Simulation summary

We ran r²SCAN on B2 AlRu (space group Pm-3m) and found that its V/N is 13 Å³/atom. In experiments on it, the volume is 13.39 Å³/atom (diffraction). We ran HSE on a sheet of SnZnSe2 (space group R3m) (1 layer) and found that its calculated min. direct gap is 2.055 eV. We ran PET-MAD-S 1.6+D3(BJ) (machine-learned potential) on a two-dimensional crystal of Ga6TeSe3S2 (space group Cm) (1 monolayer) and found that its cleavage energy is 0.3 J/m². When a neutral zirconium-site vacancy in cubic Laves phase W2Zr (cell size N_atoms = 24) is calculated with GGA-PBEsol, the D(E) averaged from about 0.4 eV below to about 0.4 eV above EF is 0.749 states/eV per atom. We ran GGA-PBEsol on AlTaO4 (space group Pbcn) and found that its calculated min. direct gap is 3.397 eV. We ran SevenNet-l3i5 (machine-learned potential) on substitutional indium on the tin site in PtSnSe4 (space group P2/m) (1 of 4 replaced) (remark: doubtful: it includes the strain energy of another functional's geometry) and found that its substitutional energy is 0.0 eV. We ran GGA-PBE on a (100)-oriented VFeSi2 surface (space group P21) (13.7-Å-thick slab) (remark: doubtful: it includes the strain energy of another functional's geometry) and found that its surface formation energy is 2.3 J/m². When a neutral tantalum-site vacancy (site 1 of 2) in ordered TaW0.5Mo0.5C2 (space group Amm2) (24-atom cell, μi = μi(pure element)) is calculated with GGA-PBE (remark: doubtful: it includes the strain energy of another functional's geometry), the formation energy E_f is 4.8 eV. We ran PBE0@PBE on a two-dimensional crystal of HfSSe (space group P-3m1) (2 monolayers) (remark: doubtful) and found that its EA is 4.4 eV. We ran optB88-vdW on a neutral cadmium-on-zinc antisite defect in ordered Cd0.5Zn0.5Te (space group P3m1) (36-atom cell, μi = μi(pure element)) (remark: doubtful: it includes the strain energy of another functional's geometry) and found that its formation energy E_f is 0.1 eV. When a (11-20)-oriented YbBaPBr surface (space group R3m) (4.4-Å-thick slab) is calculated with GGA-PBE, the ⟨dNN⟩ is 2.826 Å, the film thickness (nucleus to nucleus) is 2.351 Å and the separation of the closest pair of atoms is 2.711 Å. We ran HSE06@PBE on the (100) surface of theta-Al2O3 (space group C2/m) (11.6 Å film) and found that its EA is 2.2 eV. When Al2O3 (phase not stated) is measured, the electron affinity is 1.35 eV. When a two-dimensional crystal of GeSb2SeTe3 (space group R3m) (1 monolayer) is calculated with DFT-LDA, the calculated bandgap energy is 0.7 eV. We ran GGA-PBE on a (11-20)-oriented ordered Ga0.5Al0.5As0.5Sb0.5 surface (space group P3m1) (6.2-Å-thick slab) (remark: doubtful: it includes the strain energy of another functional's geometry) and found that its surface formation energy is 0.5 J/m². When a (110)-oriented ZnRuB4 surface (space group Pmm2) (9.8-Å-thick slab) is calculated with GGA-PBE, the work function φ is 4.3 eV. When a (10-10)-oriented In5AlN6 surface (space group P31m) (5.3-Å-thick slab) is calculated with GGA-PBE, the EA is 4.7 eV. We ran r²SCAN on a two-dimensional crystal of ordered GaTe0.375Se0.125S0.5 (remark: doubtful) and found that its EA is 3.6 eV. We ran GFN1-xTB (tight binding) on a two-dimensional crystal of ordered ZrSe0.5S1.5 and found that its calculated bandgap energy is 1.0 eV. When substitutional antimony on the manganese site in MnS (space group R-3m) (1 of 14 replaced) is calculated with DFT-LDA (remark: doubtful: it includes the strain energy of another functional's geometry), the substitutional energy is 1.5 eV. When Ge substituting for Al (site 2 of 2) in Al2B3N5 (space group R3m) (1 in 8) is calculated with DFT-LDA (remark: doubtful), the M_tot per cell is 0.321 μ_B and the largest atomic spin magnetic moment is 0.010 μ_B. When Zn substituting for Al (site 1 of 3) in HAl5O8 (space group P63mc) (1 in 10) is calculated with HSE, the calculated largest energy gap near the Fermi level is 5.299 eV, the calculated occupied-unoccupied gap is 0.531 eV, the M_tot per cell is 1 μ_B and the largest atomic spin magnetic moment is 0.265 μ_B. We ran GGA-PBE on pyrite-type ZnS2 and found that its length of lattice vector a is 5.997 Å, its mass density is 3.988 g/cm3, its ⟨dNN⟩ is 2.234 Å and its separation of the closest pair of atoms is 2.080 Å. As measured, it has a = 5.954 Å. We ran MS2 on a (110)-oriented PdTiSi2 surface (space group Pmc21) (8.8-Å-thick slab) (remark: doubtful: it includes the strain energy of another functional's geometry) and found that its surface formation energy is 1.1 J/m². We ran r²SCAN on Pd3Ag2CuSn2 (space group Pmm2) and found that its length of lattice vector a is 4.655 Å, its b lattice parameter is 5.783 Å and its c-axis length is 4.905 Å. When a (10-10)-oriented Zn3Si2GeN6 surface (space group P31m) (14.0-Å-thick slab) is calculated with PET-MAD-S 1.6+D3(BJ) (machine-learned potential), the surface formation energy is 1.5 J/m². When a neutral sulfur-on-selenium antisite defect (site 2 of 2) in ordered PtS0.5SeTe0.5 (space group P3m1) (cell size N_atoms = 24) is calculated with r²SCAN, the D(E) averaged from about 0.4 eV below to about 0.4 eV above EF is 0.244 states/eV per atom. We ran GGA-PBEsol on Zn2HfGeO6 (space group R3) (remark: doubtful) and found that its hole conductivity effective mass (directional harmonic mean) is 3.413 mₑ. When a (010)-oriented SiGe2N4 surface (space group P21/m) (6.0-Å-thick slab) is calculated with DFT-LDA, the ionization potential is 6.5 eV. We ran PET-OMAD-S (machine-learned potential) on ordered Zn0.5Cd0.5S0.5Se0.375Te0.125 (space group Pm) and found that its K0 is 59 GPa. We ran vdW-DF-cx on ordered Ge0.25Si0.75O2 (space group P2/m) and found that its calculated largest energy gap near the Fermi level is 3.715 eV and its calculated occupied-unoccupied gap is 3.715 eV. When a (100)-oriented ordered Sn0.5Si0.5O2 surface (space group P-421m) (9.1-Å-thick slab) is calculated with HSE06@PBE, the EA is 5.2 eV. We ran DFT-LDA on a neutral Sc vacancy in ScN (space group Fm-3m) (32-atom cell) and found that its D(E) averaged from about 0.4 eV below to about 0.4 eV above EF is 0.254 states/eV per atom.